- Ti3Si5C8 (space group P3m1): SevenNet-l3i5 (machine-learned potential) energy of formation -0.16 eV/atom
- BeAg2SiS4 (space group P1): ωB97X calculated band gap 7.98 eV
- MoGe2 (space group P6_222): PBEsol volume 14.8 Å³/atom; vs experiment: MoGe2 (Pnma): volume = 15.65 Å³/atom (diffraction)
- Sr2IrInO6 (space group C2/m): MACE-MPA-0 (machine-learned potential) volume 13.6 Å³/atom
- Cd2Hg2STe3 (space group R3m): SevenNet-l3i5 (machine-learned potential) volume 34.1 Å³/atom
- Mg2Cd3S3Se2 (space group R3m): PBEsol volume 25.2 Å³/atom
- LiO2Br (space group P4_2/ncm), -2.4% biaxial strain in the (001) plane: HSE06+D3 calculated band gap 3.06 eV
- GaAlBSb3 (space group Cm): HSE06 bulk modulus 67 GPa
- L21 Ni2CuSn: optB88-vdW density of states within about 0.2 eV of the Fermi level 0.571 states/eV per atom, mean Fermi velocity 5.953 10⁵ m/s
- SnC9Si2 (space group P-4m2): r²SCAN energy of formation 0.71 eV/atom
- Ca3MgGe4O12 (space group Pm): B1WC calculated band gap 3.94 eV
- Cd6SSe2Te3 (space group Pm): PBEsol hole mass (harmonic mean over directions) 0.127 m_e
- MnZnB (space group Cmmm): optB86b-vdW net moment 0.13 μB/atom
- Cs2RbAgF6 (space group Fm-3m): r²SCAN density 4.600 g/cm³, mean distance to the nearest neighbour 2.386 Å, lattice constant a 9.389 Å, mean distance from the Ag site to its 6 nearest neighbours 2.084 Å
- antiperovskite Sc3InN, at 3 GPa: HSE06 density of states within about 0.2 eV of the Fermi level 0.369 states/eV per atom
- W4Ru5Ag (space group C2/m): LDA density of states within about 0.2 eV of the Fermi level 0.633 states/eV per atom
- YGe3 (space group Cmcm), -1% biaxial strain in the (100) plane: r²SCAN density of states within about 0.2 eV of the Fermi level 0.298 states/eV per atom, energy relative to the unstrained cell 2.123 meV/atom, mean in-plane stress, positive in tension -1.712 GPa
- BaTiO3 (space group Amm2): r2SCAN+D3(BJ)-ATM calculated band gap 2.61 eV; vs experiment: BaTiO3 (P4mm): band gap = 3.3 eV (n-type)
- AuGa2Sb3As6 (space group P3m1): r2SCAN-L density of states within about 0.4 eV of the Fermi level 0.343 states/eV per atom
- C12H8N2Te4 (space group P-1): rVV10 energy of formation 0.19 eV/atom
- Mg3Nb6O11 (space group P-3m1), -2.25% biaxial strain in the (0001) plane, other dimensions held: MGGAC calculated smallest direct gap 1.066 eV
- VPt3Se6Te2 (space group P3m1), +2% uniaxial strain along [11-20]: r²SCAN (remark: doubtful: the cells may differ in a second way, such as a distortion that only some of them made, so their differences needn't come from the stated change) density of states within about 0.4 eV of the Fermi level 0.346 states/eV per atom
- Hf2TiSiO8 (space group Cmm2): mBJ (remark: doubtful) mean electron mass 3.53 m_e
- Ce2RhCuGe4 (space group Amm2): PBEsol volume 18.9 Å³/atom